Ni1 Sn2 U2 Zn1 (space group P-6m2); SevenNet-l3i5 (machine-learned potential); volume: 20 Å³ per atom
Cd1 S1 Sn1 Te1 (space group Cm), at a pressure of 1.5 GPa; PET-OMat-S (machine-learned potential); volume: 26 Å³ per atom
Cr3 Mn1 O8 (space group Cm); PET-OMat-S (machine-learned potential); volume: 12 Å³ per atom
Ba1 O3 Zr1 (space group I4/mcm); N12; volume: 14 Å³ per atom [lab value: Ba1 O3 Zr1 (Pm-3m): volume 14.73 Å³/atom (diffraction)]